| Crystal | Symmetry | Case | measured | Method | Result |
|---|---|---|---|---|---|
| Mg4CdTe5 | #119 | - | - | DFT-r2SCAN | V/N 34.0 Å³/atom |
| In5GaSe6 | Cm | - | - | r2SCAN+D3(BJ) | V/N 28.6 Å³/atom |
| HfZrO | #156 | strained +2.4% in shear between [0001] and [1-100] | - | OFR2 | D(E) averaged from about 0.2 eV below to about 0.2 eV above E_F 0.269 states/eV per atom; average Fermi velocity 5.717 10⁵ m/s |
| titanium dioxide-II | #60 | strained +1.8% in shear between [001] and [100] | unstrained TiO2 (anatase, I41/amd): smallest direct gap 3.98 eV (experiment quoted from earlier work) | DFT-HSE06 | calculated smallest valence-to-conduction band gap at the same k-point 4.255 eV |